Simulation summary

PBEsol run on ZrGeO4 (space group I41/a), Gd substituting for Zr, 1 in 4 finished: theoretical width of the largest electronic gap close to EF = 3.602 eV, theoretical gap between the highest occupied and lowest unoccupied levels = 0.000 eV
r²SCAN run on wolframite indium orthotantalate finished: cell parameter a = 4.842 angstrom, b-axis length = 5.799 angstrom, unit-cell parameter c = 5.168 angstrom, interaxial angle β in the conventional cell = 91.32 °; vs experimental value: a = 4.832 Å (powder XRD, on the paper's own axes)
OFR2 run on Ba2OsRhO6 (space group R-3) finished: net spin moment = 0.29 μB per atom
PBEsol run on tetragonal Sr₄Zn (space group I4/mmm), gallium-on-zinc substitution, substituted fraction x = 1/5 finished: substitution energy = -0.52 eV
PBEsol run on rhombohedral Pt₂NiCu₅ (space group R3m), (11-20) facet, d_slab = 6.6 Å finished: work function Φ = 4.76 eV
PBEsol run on rhombohedral MgB (space group R-3m) finished: density of states N(E) averaged over approximately EF ± 0.2 eV = 0.233 states/eV per atom, mean carrier speed at the Fermi energy = 7.038 10⁵ m/s
PBEsol run on tetragonal VCo₈ (space group I4/mmm), (110) facet, d_slab = 15.7 Å (remark: doubtful) finished: net spin moment = 1.13 μB per atom
PBEsol run on rhombohedral PdNi₂Sn₄ (space group R-3m) finished: bulk modulus B0 = 113 GPa